With r2SCAN, we obtain for Ag₂SiTeSe₂ in Imm2, no. 44 an average volume per atom of 26.7 A^3/atom.

With MS2, we obtain for a Cd dopant on a Ge site (next to 6 Pd and 3 Ti) in TiPdGe in P6̄2m, no. 189 (1-in-9 replacement) (remark: doubtful: the average over energy may be far from the value at the Fermi level itself, and can even change the other way) a density of states within about 0.4 eV of the Fermi energy of 0.639 states/eV per atom.

Calculations on a Mo dopant on an Al site in L21 NbRu₂Al (1-in-8 replacement) with r2SCAN yield a density of states within about 0.4 eV of the Fermi energy of 0.276 states/eV per atom.

With HSE06, we obtain for CaS₂ in Immm, no. 71 a calculated electronic band gap of 1.19 eV.

With PET-OMat-S (machine-learned potential), we obtain for In substituting for Si in Mo4C3Si in Pmm2 (1 in 4) a substitutional energy of 4.35 eV.

With TASK, we obtain for a neutral Br-site vacancy in CsSrBr₃ in R3̄, no. 148 (30-atom simulation cell) a calculated maximum gap around the Fermi energy of 4.291 eV and a calculated HOMO-LUMO gap of 2.614 eV.

With PBEsol, we obtain for the (100) surface of U2Co2Al in P4/mbm (3.5 Å film) a density of states within about 0.2 eV of the Fermi energy of 2.007 states/eV per atom, a spin polarization ratio near the Fermi energy of 27.26 % and a largest on-site spin moment of 0.699 μB.

Calculations on the (010) surface plane of PtGeTe in Pca2₁, no. 29 (film 12.6 angstroms in thickness) with rev-vdW-DF2 (remark: doubtful) yield a WF of 5.08 eV.

With HSE06, we obtain for M'-YTaO₄ an a of 5.111 Å, a unit cell dimension b of 5.475 Å and a unit-cell parameter c of 5.292 Å. Experiment gives it a = 5.109, c = 5.296 Å (powder, synchrotron X-ray diffraction, on the paper's own axes).

Calculations on the (11-20) surface of RbAlSbH in R3m (4.4 Å film) with LDA (remark: doubtful: it includes the strain energy of another functional's geometry) yield a surface energy σ of 0.43 J m-2.

With r2SCAN, we obtain for KCuC₂ in P4₂/mmc, no. 131 an a of 4.887 Å and a unit-cell parameter c of 7.544 Å. When it is measured, a = 4.91, c = 7.608 Å (diffraction).

Calculations on GaAlSSe₂ in Cc, no. 9 with PBEsol yield a Debye temperature from elastic wave velocities of 265.8 K.

Calculations on a (100) slab of LaRhSb₂ (~13 Å thick, indexed on the ordered crystal's axes) with r2SCAN yield a WF of 3.66 eV.

With PBEsol, we obtain for Ta₄VGe₃ in I4/mcm, no. 140 a bulk modulus B_0 of 211 GPa.

Calculations on the (11-20) surface of Au3Sb2 in R-3m (7.9 Å film) with PBEsol yield a surface energy σ of 0.80 J m-2.

With r2SCAN+SOC, we obtain for Ba3SrBi2S in Immm an average volume per atom of 42.8 A^3/atom.